{"compound": "Cd3Ru2Y", "space_group": "P6/mmm", "method": "SG4", "atomic volume [Å³/atom]": 19.5}
{"compound": "Al6CoGe2", "space_group": "P-62m", "system": "ordered, space group P-62m, 50% unlike pairs", "method": "HSE06", "computed energy band gap [eV]": 0.00}
{"compound": "Mg2N2S", "space_group": "C2/m", "method": "r²SCAN", "mean distance d_avg of the 7 nearest atoms from the Mg site [angstrom]": 2.463}
{"compound": "Sr2MgGa2As4", "space_group": "C2/m", "method": "HSE06", "remark": "doubtful: it includes the strain energy of another functional's geometry", "ΔH_f [eV/atom]": -0.81}
{"compound": "TiYF6", "space_group": "Fm-3m", "system": "+1% equibiaxial strain in (110)", "method": "PBEsol", "density of states N(E) averaged over approximately E_F ± 0.2 eV [states/eV per atom]": 0.877, "spin polarization ratio near the Fermi energy [%]": 100, "largest on-site spin moment [μB]": 0.688, "strain energy per atom [meV/atom]": 1.504, "avg. in-plane stress (+ = tension) [GPa]": 1.343}
{"compound": "PbAs", "space_group": "P-3m1", "method": "HSE06", "density of states N(E) averaged over approximately E_F ± 0.2 eV [states/eV per atom]": 0.214, "mean carrier speed at the Fermi energy [10⁵ m/s]": 7.556}
{"compound": "CrAl4", "space_group": "I4/m", "method": "r²SCAN", "remark": "doubtful: it relaxed to a cell whose proportions differ from the given one's by over 8%", "net spin moment [μB/atom]": 0.51}
{"compound": "A15 Nb3Si", "system": "-1.2% equibiaxial strain in (111)", "method": "r²SCAN", "atomic volume [Å³/atom]": 16.3, "observed": "unstrained Nb3Si (Pm-3m): volume 18.79 Å³/atom (diffraction)"}
{"compound": "SnTaSi4CGe5", "space_group": "R3", "method": "PBEsol", "density of states N(E) averaged over approximately E_F ± 0.4 eV [states/eV per atom]": 0.431}
{"compound": "ZnHgMg2S4", "space_group": "Cm", "method": "TASK", "energy at which optical absorption first reaches 10 per micrometre [eV]": 3.360, "optical reflectance for 589 nm light [%]": 14.52, "real part of the complex refractive index at 589 nm": 2.231, "589 nm extinction coefficient": 0.000, "real part of the complex refractive index at 193 nm": 2.492, "193 nm extinction coefficient": 0.430}
{"compound": "TlCs2As", "space_group": "Amm2", "method": "HSE06", "computed smallest direct gap [eV]": 0.700, "hole effective mass (harmonic mean over directions) [m0]": 1.786}
{"compound": "BiAs2InSe2Te4", "space_group": "Pm", "system": "-3% biaxial strain in the (001) plane", "method": "r2SCAN+rVV10", "maximum first-shell bond length around bismuth [angstrom]": 3.179, "strain along the (001) plane normal [%]": 3.215}